Computed values

According to LDA, HfZrMoO6 [Cm] has a calculated band-gap energy of 0.00 eV.
According to PBEsol+DMFT, K4HfTi3S8 [R-3m] has a calculated band-gap energy of 0.00 eV.
At the HSE06 level, Ca4Zn2N2BiSb [I4/mmm] shows a calculated band-gap energy of 0.00 eV.
According to LDA, CrP [I41md] has a calculated band-gap energy of 0.00 eV.
According to r²SCAN, InAl3P2Sb2 [P3m1] has a calculated band-gap energy of 0.69 eV.
At the HSE12 level, a (010) surface slab of BeHg4Te5 (approximately 9 Å thick, indexed in the ordered unit cell, with S on the outermost Te sites) shows a calculated band-gap energy of 1.49 eV.
At the r²SCAN level, ordered Sn0.25Si0.25Ge0.5Se2 [C2] shows a calculated band-gap energy of 1.98 eV.
According to HSE06, a (110) film of HfCu2In (about 9 Å thick, with Ni for the outermost Cu) has a calculated band-gap energy of 0.00 eV.
At the r²SCAN level, the (10-10) facet of TiCu2 [P63/mmc] (4.2 Å thick film) shows a calculated band-gap energy of 0.00 eV.
According to GW (G0W0 from r²SCAN), a nanosheet of Na2HfI6 [R-3] (2 monolayers) has a calculated band-gap energy of 4.77 eV.
At the HSE06 level, a nanosheet of Sn2GeS2Se4 shows a calculated band-gap energy of 1.18 eV.
According to HSE12, MnIr2Al3 [P4/mmm] has a calculated band-gap energy of 0.00 eV.
Measurements on NaSbS2 (C2/c) find an optical gap of 1.73 eV (at room temperature, by diffuse reflectance, on a powder). According to TASK, NaSbS2 [C2/m] has a calculated band-gap energy of 1.81 eV.
At the PBEsol level, the (100) facet of Ag2AlBSe4 [I-4] (5.8 Å thick film) shows a calculated band-gap energy of 1.48 eV.
In the lab, YN (Fm-3m) shows a band gap of 1.5 eV. According to GW (G0W0 from r²SCAN), rock-salt YN has a calculated band-gap energy of 0.83 eV.
According to HSE06, Sr2Pd3ZnAl4 [P-4m2] has a calculated band-gap energy of 0.00 eV.
According to HISS+SOC, WRuCu2Al6 [Amm2] has a calculated band-gap energy of 0.00 eV.
According to HSE06, the (11-20) facet of Mg2InN [R-3m] (6.4 Å thick film) has a calculated band-gap energy of 0.00 eV.
According to HLE17, Al5P3As2 [C2] has a calculated band-gap energy of 2.65 eV.
According to HSE06, the (101) facet of Ru4RhAl5 [P4/m] (10.8 Å thick film) has a calculated band-gap energy of 0.00 eV.
At the evGW0@PBEsol level, NbVO5 [P-1] shows a calculated band-gap energy of 3.79 eV.
At the vdW-DF-cx level, Al2SeS2 [Cc] shows a calculated band-gap energy of 2.18 eV.
According to HSE12, the (111) surface of Rb2ReI6 [Fm-3m] (13.0 Å film) (remark: not the ground state) has a calculated band-gap energy of 2.58 eV.
At the HSE06 level, HfCrP [Pnma] shows a calculated band-gap energy of 0.00 eV.
According to HSE06, the (001) facet of LaSbO4 [C2/c] (6.1 Å thick film) has a calculated band-gap energy of 3.76 eV.
According to PBEsol, the (110) facet of PdAl4Si [I41/amd] (8.4 Å thick film) has a calculated band-gap energy of 0.00 eV.
At the HSE06 level, the (010) surface of Zr2Ta3Si4 [P21/c] (3.4 Å film) shows a calculated band-gap energy of 0.00 eV.
According to PBEsol+DMFT, Nb4W3 [C2/m] has a calculated band-gap energy of 0.00 eV.
According to r²SCAN+SOC, the (10-10) facet of Zr2MoB6 [P6/mmm] (4.6 Å thick film) has a calculated band-gap energy of 0.00 eV.
At the HSE06 level, the (11-20) facet of RbZnP [P-6m2] (6.1 Å thick film) shows a calculated band-gap energy of 1.75 eV.
At the TPSSh level, AlS [C2/m] shows a calculated band-gap energy of 2.05 eV.
At the r²SCAN+D3(BJ)-ATM level, PdNb2Te6 [C2/m] shows a calculated band-gap energy of 0.00 eV.